r²SCAN+rVV10 predicts that TlHgCsCl6(11-20) surface [P312] (3.4 Å thick film) has an ionisation energy of 7.57 eV.
MS1 predicts that In substituting for B (In_{B}) (site 3 of 3) in AlB6N7 [C2] (sublattice concentration 1/24) (remark: doubtful: it includes the strain energy of another functional's geometry) has a substitution energy of 7.62 eV.
PBEsol gives a (101) thin film of Ni4Co2Zr (film thickness ~11 Å, plane indexed on the ordered lattice, Au replacing the outermost Ni atoms) a magnetic moment per atom of 0.49 Bohr magnetons per atom.
HSE06 gives ScYO3(10-11) surface [R-3] (13.6 Å thick film) a calculated minimum direct band gap of 4.458 eV.
r²SCAN+rVV10 gives a neutral Sb-on-In antisite in InAl3As2Sb2 [R3m] (32-atom cell, from the pure elements) a defect formation energy of 2.25 eV.
HSE06+D3 gives a 2D slab of PtSnTiS6 [R3] (3-layer slab) (remark: doubtful: the cells may differ in a second way, such as a distortion that only some of them made, so their differences needn't come from the stated change) a calculated energy gap of 1.71 eV.
DD-r²SCANH gives As substituting for N (As_{N}) (site 2 of 2) in beta-Ge3N4 [P63/m] (sublattice concentration 1/24) (remark: doubtful) a calculated max. energy gap near EF of 2.399 eV.
PBEsol gives Pb2Pd6Sc [P-62m] a single-crystal elastic constant C33 of 149.9 GPa, a single-crystal elastic constant C44 of 32.34 GPa, an isotropic Poisson ratio (VRH) of 0.373, a vL (polycrystal) of 3.909 km/s, a transverse wave speed cT in a polycrystalline solid of 1.757 km/s and a Debye temperature (elastic) of 228.8 K.
PET-OMat-S (machine-learned potential) predicts that Ru2Si [Pnma] has a formation energy per atom of -0.38 eV/atom.
PBEsol predicts that MnCu4TeSe3 [Cm] has a N(E) within ~0.4 eV of EF of 0.410 states/eV per atom, a spin polarisation near the Fermi level of 56.47 %, a maximum spin magnetic moment on a single atom of 3.282 Bohr magnetons and a mixing energy relative to Cu4MnSe4 and Cu4MnTe4 in the I-42m structure of 3.785 meV/atom.
r²SCAN gives Fe substituting for Ta (Fe_{Ta}) in Ta4N5 [I4/m] (sublattice concentration 1/16) a N(E) within ~0.4 eV of EF of 0.183 states/eV per atom, a spin polarisation near the Fermi level of -7.96 %, a net μ_spin per cell of 3.343 Bohr magnetons and a maximum spin magnetic moment on a single atom of 3.218 Bohr magnetons.
r²SCAN gives Sc5GeSeS4 [C2/m] a N(E) within ~0.4 eV of EF of 0.218 states/eV per atom, an arithmetic mean of the Voigt and Reuss shear moduli of 56.52 GPa, a Young's modulus (Voigt–Reuss–Hill average) of 137.4 GPa, a mixing energy relative to Sc5GeSe5 and Sc5GeS5 in the C2/m structure of 0.046 meV/atom, an isotropic Poisson ratio (VRH) of 0.216 and a vL (polycrystal) of 6.445 km/s.
HISS gives Al6Zr5Hf [Ima2] (well-separated dopants) a N(E) within ~0.4 eV of EF of 0.479 states/eV per atom.
PBEsol predicts that InPd2 [Pnma] has a formation energy per atom of -0.53 eV/atom. Measurements on it find a formation enthalpy of -181.2 kJ/mol (powder, 320 K, liquid-tin solution calorimetry).
r²SCAN+D3(BJ) predicts that As substituting for Te (site 1 of 4) in HfTiSe2Te2 [P3m1] (1 in 12) has a N(E) within ~0.4 eV of EF of 0.319 states/eV per atom.
LDA predicts that a neutral F vacancy defect (v_{F}) (next to 1 Al) in H2PbAlO2F3 [P-1] (36 atoms per supercell) has a net μ_spin per cell of 1 Bohr magnetons and a maximum spin magnetic moment on a single atom of 0.633 Bohr magnetons.
PBEsol+DMFT gives Mn4Cr3(101) surface [I4/mmm] (8.2 Å thick film) a max. long-lived d moment (PM state) of 1.514 Bohr magnetons, a largest instantaneous d-shell magnetic moment of 2.533 Bohr magnetons and a quasi-particle mass in units of the bare band mass of 1.823.
HSE06 predicts that Ag3Fr3Sb2 [R-3m] has a B0 of 15 GPa.
HSE06 gives CaNaClBr2(100) surface [Cmcm] (4.1 Å thick film) an electron affinity (EA) of 2.47 eV.
HSE06 gives Sn2PbTeO4Br2 [Amm2] (remark: doubtful: the cell and its end members may not have kept one structure) a mixing energy relative to Pb3TeO4Br2 and Sn3TeO4Br2 in the Amm2 structure of 9.059 meV/atom.
r²SCAN-L gives Nb5Ta3C6Si2 [P3m1] (remark: doubtful: it includes the strain energy of another functional's geometry) a formation energy per atom of -0.61 eV/atom.
mBEEF gives a neutral K vacancy defect (v_{K}) in InKTe2 [I4/mcm] (32-atom simulation cell, with respect to the elemental phases) (remark: doubtful: it includes the strain energy of another functional's geometry) a defect formation energy of 2.98 eV.
PBEsol+D3 predicts that the (001) surface of Rb2CdF4 [I4/mmm] (20.7 Å film) has a surface energy γ of 0.35 J m-2.
PBEsol gives Co2Pt3 [I4/mmm] a transverse wave speed cT in a polycrystalline solid of 2.641 km/s and a Debye temperature (elastic) of 369.8 K.